When BrI (space group Cmcm) is calculated with rev-vdW-DF2 (remark: doubtful: it relaxed to a cell whose proportions differ from the given one's by over 8%), the electron effective mass is 0.74 m_e.
When KAg2PCl6 (space group R3) (+2% biaxial strain in the (0001) plane) is calculated with vdW-DF2, the electron effective mass is 0.83 m_e.
When ZnTe (zinc telluride) (space group P6422) (-3% biaxial strain in the (10-10) plane, other dimensions held) is calculated with HSE06, the electron effective mass is 0.10 m_e. As measured, unstrained ZnTe (F-43m) has an electron mass of 0.13 m_e.
When C4H6N2O4 (space group P-1) (at 1 GPa) is calculated with HSE06+D3(BJ) (remark: doubtful), the electron effective mass is 4.67 m_e.
We ran PBEsol on Mg2HgZn2Te5 (space group R3m) and found that its electron effective mass is 0.07 m_e.
We ran mBJ on SnSiO4 (space group Cmmm) and found that its electron effective mass is 0.33 m_e.
When NaAgMnTe2 (space group Cm) (at 1 GPa) is calculated with r2SCAN, the electron effective mass is 1.10 m_e.
We ran TM on KCdBiBr6 (space group P312) and found that its electron effective mass is 0.84 m_e.
When BaPbIn4O8 (space group Pm) is calculated with PBEsol, the electron effective mass is 0.53 m_e.
When Mg2AgAlTe4 (space group I-42m) (-1.5% biaxial strain in the (100) plane, other dimensions held) is calculated with r²SCAN+rVV10, the electron effective mass is 0.18 m_e.
When Al2Ga3N3As2 (space group C2) (-1.5% biaxial strain in the (001) plane) is calculated with r2SCAN, the electron effective mass is 0.34 m_e.
When AsPTe2S4 (space group P1) is calculated with LDA (remark: doubtful), the electron effective mass is 0.31 m_e.